Ti2SnBa3O9 (space group Cmm2, #35) was studied in PBE0, where its calculated energy band gap equals 4.75 eV.
Within PET-OMat-S (machine-learned potential), γ-Nb4N3 (space group I4/mmm) (-2.4% biaxial strain in the (001) plane) is found to have an atomic volume of 11.8 A^3/atom.
Experimentally, unstrained ZrB2 (P6/mmm) has a volume of 10.18 Å³/atom (diffraction). AlB2-type ZrB2 (+2.4% uniaxial strain along [11-20]) was studied in PET-OMat-S (machine-learned potential), where its atomic volume equals 10.5 A^3/atom.
GaScYN3 (space group P3m1, #156) (-1% biaxial strain in the (0001) plane) was studied in PBE, where its lowest zone-center optical phonon frequency (negative if imaginary) equals 88.81 1/cm and its average electronic part of the relative permittivity equals 9.686.
Within PET-OMat-S (machine-learned potential), TiRuPtSi2 (space group I-4m2) is found to have a bulk modulus K of 182 GPa.
In experiments on unstrained BiCuSCl2 (Cmcm), the volume is 21.81 Å³/atom (diffraction). Within PBE, BiCuSCl2 (space group Cmcm, #63) (-3% uniaxial strain along [010]) is found to have an atomic volume of 22.3 A^3/atom.
Experiment gives MnS (F-43m) a volume of 21.95 Å³/atom (diffraction). Within PET-OMat-S (machine-learned potential), MnS (space group P63/mmc, #194) is found to have an atomic volume of 15.1 A^3/atom.
Within r2SCAN, K2SnGeCl6 (space group Pm) (+0.75% biaxial strain in the (100) plane) is found to have a unit cell dimension a of 5.700 Å, a b of 7.028 Å, a lattice constant c of 7.902 Å, a density of 2.637 g cm⁻³, an average nearest-neighbor distance of 2.587 Å and a smallest first-neighbour distance of chlorine of 2.327 Å.
Within r2SCAN, LaC6 (space group Pm-3m, #221) (on the lattice of LaB6) is found to have an average nearest-neighbor distance of 1.548 Å and an average distance from the C site to its 5 nearest neighbors of 1.872 Å.
Within PBEsol, orthorhombic ZnSiN2 (space group Pna21) (-2% uniaxial strain along [001]) is found to have a maximum first-shell bond length around zinc of 2.041 Å and a ⟨ε⊥⟩ of 0.446 %.
Within PBEsol, Ga2RhRu (space group P4/mmm, #123) is found to have an atomic volume of 13.3 A^3/atom.
Within rev-vdW-DF2, Ge2SbAuTe5 (space group P3m1, #156) (+1% biaxial strain in the (0001) plane) is found to have a unit cell dimension a of 4.288 Å, a lattice constant c of 15.70 Å, a density of 7.321 g cm⁻³, an average nearest-neighbor distance of 2.951 Å, a smallest first-neighbour distance of germanium of 2.959 Å and a maximum first-shell bond length around germanium of 3.019 Å.
Within PBEsol, CuSbF4 (space group Cmmm, #65) (at 6 GPa) is found to have a unit cell dimension a of 6.748 Å, a density of 5.301 g cm⁻³, an average nearest-neighbor distance of 2.048 Å and a (V − V0)/V0 of -7.429 %.
ordered Mg0.5Zn0.5Se (space group R-3m, #166) was studied in LDA (remark: doubtful: the cell is unstable against strain in DFT), where its GH equals 46.40 GPa, its modulus of elasticity (Hill average) equals 116.1 GPa, its elastic tensor component C11 equals 138.9 GPa, its elastic tensor component C12 equals 48.79 GPa, its elastic tensor component C13 equals 46.31 GPa and its elastic tensor component C33 equals 139.6 GPa.
MnZnO2 (space group P3m1) (+1.5% biaxial strain in the (0001) plane) was studied in PBEsol, where its relative change in the (0001) interplanar spacing equals -1.841 %.
Within PBE, BaAl2PbO6 (space group R32) (at 4.5 GPa) is found to have an atomic volume of 11.4 A^3/atom.
As measured, Ba2MgTeO6 (Fm-3m) has a highest zone-centre phonon of 724 cm⁻¹ (powder, Raman). double perovskite Ba2MgTeO6 was studied in SevenNet-l3i5 (machine-learned potential) (remark: without LO-TO splitting), where its highest optical phonon frequency at Γ equals 682 1/cm.
Within MACE-MPA-0+D3(BJ) (machine-learned potential), ordered HfS1.8Se0.2 (space group P3m1, #156) is found to have an enthalpy of formation of -1.67 eV/atom.
Sn2Fe3Mn3 (space group P4mm, #99) was studied in PBEsol, where its atomic volume equals 13.3 A^3/atom.
Within r2SCAN, Ti2ZrPb3O9 (space group Pmm2, #25) (+2% biaxial strain in the (001) plane, other dimensions held) is found to have an average nearest-neighbor distance of 2.034 Å, a smallest first-neighbour distance of oxygen of 1.750 Å and a maximum first-shell bond length around oxygen of 2.166 Å.
Measurements on CuCl (F-43m) find a band gap of 3.4 eV (sphalerite, 4.2 K, direct). Within PBEsol+U, zinc blende CuCl (space group F-43m, #216) is found to have a calculated minimum direct band gap of 1.627 eV.
Within PBEsol, ZrSiC2 (space group P3m1, #156) (P3m1 order with 12% unlike pairs) is found to have a density of 4.524 g cm⁻³, an average nearest-neighbor distance of 1.993 Å, a unit cell dimension a of 3.307 Å and a lattice constant c of 22.22 Å.
Within MACE-MPA-0 (machine-learned potential), MnSiN2 (space group Cm, #8) is found to have an enthalpy of formation of -0.59 eV/atom.
Within rev-vdW-DF2, PbZnO2 (space group R-3m) is found to have an atomic volume of 16.1 A^3/atom.
Within PBE, Rb2AuGaF6 (space group Fm-3m) (remark: doubtful: it includes the strain energy of another functional's geometry) is found to have an enthalpy of formation of -2.23 eV/atom.
When MgSiP2 (I-42d) is measured, the volume is 20.65 Å³/atom (diffraction). Within SCAN, chalcopyrite MgSiP2 (space group I-42d) is found to have an atomic volume of 20.7 A^3/atom.
δ-TiN (+1.5% biaxial strain in the (001) plane) was studied in PBE, where its mean density of states in a window of roughly ±0.2 eV centred on EF equals 0.441 states/eV per atom, its ⟨vF⟩ equals 6.795 10⁵ m/s, its E_strain equals 7.805 meV/atom and its half-trace of the in-plane stress tensor (compression negative) equals 8.756 GPa.
In the lab, Nb2O5 (C2/c) shows a volume of 11.91 Å³/atom (diffraction). Nb2O5 (space group Pmm2) was studied in SevenNet-0 (machine-learned potential), where its atomic volume equals 13.0 A^3/atom.
Within HSE06, PtSn3S8 (space group R-3m, #166) is found to have a calculated minimum direct band gap of 1.941 eV.
Experimentally, unstrained TaN (ε, hexagonal B35) has a band gap of 0 eV (a metal, no gap). Within PBEsol, TaN (space group I41md, #109) (+2% biaxial strain in the (001) plane, other dimensions held) is found to have a calculated energy band gap of 0.62 eV.
Within r2SCAN+D3(BJ)-ATM, a two-dimensional crystal of SnSeTe (remark: doubtful) is found to have a conduction band minimum below the vacuum level of 5.15 eV.
Within MACE-MPA-0 (machine-learned potential), Zr2HfSiO8 (space group I-4, #82) (remark: doubtful: the cell is unstable against strain in DFT) is found to have an elastic tensor component C11 of 318.2 GPa, an elastic tensor component C12 of 224.2 GPa, an elastic tensor component C13 of 125.2 GPa, an elastic tensor component C33 of 302.7 GPa and an elastic tensor component C44 of -1.45 GPa.